Simulation summary

Compound	Symmetry	System	Theory	Remark	Largest spin moment on one atom [μB]	experiment
FeCoMn2	F-43m	(110) surface, t_film = 4.0 Å	LDA (VWN)	-	3.612	-
Fe	Fm-3m	-	DFT (PBE)	doubtful	1.054	Fe (γ (fcc)): ordered moment = 0.7 μB (for Fe, precipitates in fcc copper, 1.5-4.6 K, neutron diffraction)
In3Ga2PAs4	Cm	neutral In vacancy defect (next to 3 As and 1 P), 30-atom supercell	DFT (PBE)	-	0.099	-
rocksalt GdSb	-	(001) surface, t_film = 9.2 Å	DFT-LDA	-	6.782	-
ilmenite-type NiTiO3	-	-	PBEsol+U	-	1.700	ordered moment = 2.2 μB (trigonal, for Ni, 4.2 K)
In5AlAs6	P3m1	neutral As vacancy defect (site 3 of 6), 36-atom supercell	DFT (PBE)	-	0.177	-
Mg3MnO4	C2/m	-	DFT-LDA	-	4.704	-
TiMnO3	R3c	-	DFT (PBE)	-	4.514	ordered moment = 3.9 μB (for Mn, at 2 K, by neutron diffraction)